formula & space group & system & method & remark & result & lab value \\
\hline
hexagonal MnPdAs & No. 189 & - & r2SCAN & - & ΔH$_{f}$ -0.4 eV atom⁻¹ & - \\
orthorhombic TaNi$_{2}$TeSe & No. 62 & (001) facet, spin-restricted & r²SCAN+rVV10 & - & surface energy 0.2 J m⁻² & - \\
tetragonal HfCuGe & No. 139 & (001) facet & PBEsol & - & surface energy 1.8 J m⁻² & - \\
CaAs2P & C2/m & - & r2SCAN & - & calculated density 4.10 g/cc; energy relative to competing phases 7 meV atom⁻¹; E$_{coh}$ 3.50 eV atom⁻¹; density of states at the Fermi level 0.02 per eV per atom & - \\
orthorhombic Ta$_{3}$Mo$_{2}$Os & No. 65 & - & r2SCAN & - & G-modulus 124 GPa; Young modulus 321 GPa & - \\
cubic AcGaO$_{3}$ & No. 221 & - & r2SCAN & - & ΔH$_{f}$ -3.0 eV atom⁻¹ & - \\
AgCdInS3 & Cm & (010) surface & HSE06, as a correction to r²SCAN+rVV10 & - & ionisation energy (IE) of the most stable crystal face calculated with HSE06 6.07 eV; E$_{vac}$ − E$_{C}$ (HSE06) 4.75 eV & - \\
trigonal TlBi$_{2}$O$_{6}$ & No. 162 & - & r2SCAN & - & bulk modulus B 108 GPa & - \\
orthorhombic SrMgPd & No. 62 & (210) facet & r2SCAN & - & E$_{vac}$ − E$_{F}$ 3.0 eV & - \\
cubic Mn$_{15}$Ni$_{16}$Ag & No. 225 & - & r2SCAN & - & bulk modulus B 153 GPa & - \\
orthorhombic Mn$_{2}$ScO$_{4}$ & No. 74 & (211) facet & r2SCAN & may be polar & surface energy 1.2 J m⁻² & - \\
TiCu4 & I4/m & - & r2SCAN & - & magnetization M 0.0 Bohr magnetons per atom & - \\
tetragonal Y$_{4}$ScN$_{5}$ & No. 87 & - & r2SCAN & - & calculated density 5.57 g/cc; energy relative to competing phases 42 meV atom⁻¹; E$_{coh}$ 6.41 eV atom⁻¹ & - \\
cubic IrSi & No. 198 & - & r2SCAN & - & calculated density 13.81 g/cc; energy relative to competing phases 131 meV atom⁻¹; E$_{coh}$ 6.50 eV atom⁻¹; density of states at the Fermi level 0.07 per eV per atom & IrSi (Pnma): density = 13.1 g/cm³ \\
forsterite (Mg2SiO4) & Pnma & - & r2SCAN & - & calculated density 3.23 g/cc; energy relative to competing phases -28 meV atom⁻¹; E$_{coh}$ 5.86 eV atom⁻¹ & density = 3.22 g/cm³ (forsterite, specific gravity) \\
tetragonal Sr$_{3}$LaV$_{3}$O$_{10}$ & No. 123 & - & r2SCAN & - & ΔH$_{f}$ -3.1 eV atom⁻¹ & - \\
SrGaAs & Pnma & - & r2SCAN & - & average volume per atom 26 A^3/atom & - \\
monoclinic Cu(C$_{5}$H$_{3}$O$_{2}$N$_{2}$)(N$_{3}$) & No. 15 & - & r²SCAN+rVV10 & - & average volume per atom 11 A^3/atom & volume = 11.64 Å³/atom (293 K, diffraction) \\
m-Ni$_{4}$B$_{3}$ & - & - & r2SCAN & - & average volume per atom 8 A^3/atom & volume = 8.52 Å³/atom (diffraction) \\
rhombohedral La$_{3}$Cu$_{2}$ & No. 148 & (10$\bar{1}$1) facet & r2SCAN & - & E$_{vac}$ − E$_{F}$ 3.0 eV & - \\
AgBiOS & P4/nmm & - & r²SCAN+rVV10 & - & bulk modulus B 92 GPa & - \\
stannite CuZn$_{2}$GaSe$_{4}$ & No. 121 & gap: HSE06, wavelength: 589, thickness: 500 & an independent-particle absorption spectrum (r²SCAN, shifted to HSE06's gap) & - & theoretical offset of the absorption edge above E$_{g}$ 0.08 eV; index of refraction at 589 nm 2.89; birefringence at 589 nm 0.067 & - \\
tetragonal Pr$_{4}$HgSe$_{3}$ & No. 139 & - & r²SCAN+rVV10 & - & elongation ratio of the Wulff shape 1.02; flatness of the crystal's equilibrium form 1; area-weighted mean surface energy from the Wulff construction 0.81 J m⁻²; formation energy of a 5-nanometer particle -1.566 eV atom⁻¹ & - \\
Cu2ZnSnSe2S2 & Fmm2 & - & the study of doping limits (r²SCAN, against HSE06's band edges) & - & depth of the n-type pinning level below the bottom of the conduction band 0.35 eV; p-type pinning level E$_{pin}$ − E$_{VBM}$ 0.01 eV; lower of the n-type and p-type doping limits 0.01 eV & - \\